Calculated properties

NiBiTe (P3m1), P substituting for Bi, 1 in 9
functional: BLYP
density of states N(E) averaged over approximately E_F ± 0.4 eV: 0.466 states/eV per atom

orthorhombic HfTiNiSi3 (Amm2, No. 38), (010) facet, t_film = 3.7 Å
functional: r²SCAN
calculated energy band gap: 0.00 eV

monoclinic SbSeCl (P2_1/m, No. 11), 2D slab, 1-layer-thick film
functional: rVV10
effective mass of electrons: 0.27 m_0

rhombohedral Ta5Mo2 (R-3m, No. 166)
functional: rev-vdW-DF2
density of states N(E) averaged over approximately E_F ± 0.4 eV: 0.952 states/eV per atom

orthorhombic VW2GeSi5 (Fmm2, No. 42), (100) facet, t_film = 4.5 Å
functional: MACE-MPA-0 (machine-learned potential)
surface energy σ: 1.70 J/m2

hexagonal CaMg6Cu6 (P6/mmm, No. 191), neutral vacancy on the Mg sublattice (15-fold site), supercell size: 39 atoms, reference: pure elements
functional: r²SCAN
remark: doubtful
E_form: 1.72 eV

tetragonal ZrIrIn5 (P4/mmm, No. 123), neutral vacancy on the In sublattice (12-fold site), supercell of 28 atoms
functional: HSEsol
density of states N(E) averaged over approximately E_F ± 0.4 eV: 0.318 states/eV per atom

Zr2Fe3Rh (P63/mmc), neutral Fe vacancy, 36-atom cell, from the pure elements
functional: MACE-MPA-0 (machine-learned potential)
E_form: 2.15 eV

tetragonal RhPtNi2 (I-4m2, No. 119)
functional: MACE-MPA-0 (machine-learned potential)
Voigt–Reuss–Hill shear modulus: 91.59 GPa
Hill-averaged Young's modulus: 242.4 GPa
elastic stiffness c11: 304.7 GPa
elastic stiffness c12: 196.3 GPa
elastic stiffness c13: 180.6 GPa
elastic stiffness c33: 329.5 GPa

monoclinic AlBN2 (Pc, No. 7), (010) facet, t_film = 16.9 Å
functional: BLYP
ionization energy: 4.82 eV

orthorhombic Nb2B3 (Cmcm, No. 63)
functional: vdW-DF-C09
density of states N(E) averaged over approximately E_F ± 0.2 eV: 0.283 states/eV per atom

tetragonal Fe2Co4InGa (P4/mmm, No. 123)
functional: OFR2
remark: doubtful: it includes the strain energy of another functional's geometry
ΔH_mix relative to FeCo2Ga (Fm-3m) and FeCo2In (Fm-3m): 9.837 meV/atom

Cs4Mg2Cd2Sb3As (Fmm2)
functional: HSE
calculated energy band gap: 0.86 eV

triclinic Hf3Zr3CN3 (P1, No. 1), Ta at the Zr position (next to 2 C and 4 N), 1 out of 9
functional: r2SCAN+SOC
remark: doubtful: it includes the strain energy of another functional's geometry
substitution energy E_sub: 1.29 eV

hexagonal LaRh2Zn3 (P6/mmm, No. 191), neutral antisite La on the Rh sublattice, supercell size: 36 atoms, reference: pure elements
functional: MACE-MPA-0 (machine-learned potential)
E_form: 1.43 eV

Mg2CdSc3Ta3 (Fmm2)
functional: GGA-PBEsol
remark: doubtful: the average over energy may be far from the value at the Fermi level itself, and can even change the other way
density of states N(E) averaged over approximately E_F ± 0.4 eV: 0.686 states/eV per atom

MgNbCo2 (P4/mmm), (110) surface, 8.6 Å film
functional: LDA
electron work function: 4.49 eV

Ba6O5F (C2/m), (010) surface, 11.6 Å film
functional: HSE
density of states N(E) averaged over approximately E_F ± 0.2 eV: 0.228 states/eV per atom

rhombohedral Nb4Rh (R-3m, No. 166), (0001) facet, t_film = 13.8 Å
functional: HISS
density of states N(E) averaged over approximately E_F ± 0.2 eV: 0.584 states/eV per atom

ZrSe5 (Cmcm), sheet, 2 layers
functional: r2SCAN+D3(BJ)
cleaving energy: 0.28 J/m2

orthorhombic Hf3ZrTi2Ge3 (Amm2, No. 38)
functional: r²SCAN
ΔH_f: -0.72 eV atom⁻¹

CaCu2SiSe3Te (Cm)
functional: HSE
effective mass of electrons: 0.20 m_0

tetragonal Rb2NaNbOF5 (I4mm, No. 107), Cl at the F position (4-fold site), 1 out of 20
functional: vdW-DF
remark: doubtful: the average over energy may be far from the value at the Fermi level itself, and can even change the other way
density of states N(E) averaged over approximately E_F ± 0.4 eV: 0.283 states/eV per atom

cubic PtGaGe (F-43m, No. 216), (110) facet, t_film = 10.5 Å
functional: LDA
remark: doubtful: it includes the strain energy of another functional's geometry
surface energy σ: 1.29 J/m2

tetragonal BaFeCoP2 (I-4m2, No. 119), neutral antisite Fe on the Co sublattice, supercell size: 25 atoms, reference: pure elements
functional: r²SCAN
E_form: 0.35 eV

ilmenite-type ZnSiO3 (R-3, No. 148), Ga at the Zn position, 1 out of 8
functional: HSE
calculated widest band gap in the vicinity of the Fermi level: 3.907 eV
calculated E_LUMO − E_HOMO: 0.894 eV
total spin moment m_s of the cell: 1 Bohr magnetons
largest single-site spin moment (m_max): 0.243 Bohr magnetons

cubic NaLi2Sb (Fm-3m, No. 225), neutral vacancy on the Sb sublattice, supercell of 32 atoms
functional: GGA-PBEsol
remark: doubtful: the moment doesn't fit the electron count, so bands are partly filled on this k-mesh
total spin moment m_s of the cell: 0.559 Bohr magnetons
largest single-site spin moment (m_max): 0.022 Bohr magnetons

tetragonal Ca2La2Ru (P4/mmm, No. 123), neutral vacancy on the Ca sublattice (12-fold site), supercell of 30 atoms
functional: GGA-PBEsol
density of states N(E) averaged over approximately E_F ± 0.4 eV: 0.988 states/eV per atom

Ba5Mg4Ga, film, in (110) orientation,, t_film ≈ 9 Å, surface ∥ parent {110}_cubic, outermost Ga → Sn
functional: HSEsol
electron work function: 2.60 eV

tetragonal YNpH4 (P4/mmm, No. 123)
functional: MACE-MPA-0 (machine-learned potential)
Debye characteristic temperature from elastic data: 340.6 K

monoclinic ZrS3 (P2_1/m, No. 11)
functional: r2SCAN+D3(BJ)-ATM
calculated energy band gap: 1.46 eV
expt.: band gap 2.0 eV (roughly, at an unstated temperature)

TaMoAs2 (P-3m1), (10-10) surface, 11.5 Å film
functional: r²SCAN
density of states N(E) averaged over approximately E_F ± 0.2 eV: 0.512 states/eV per atom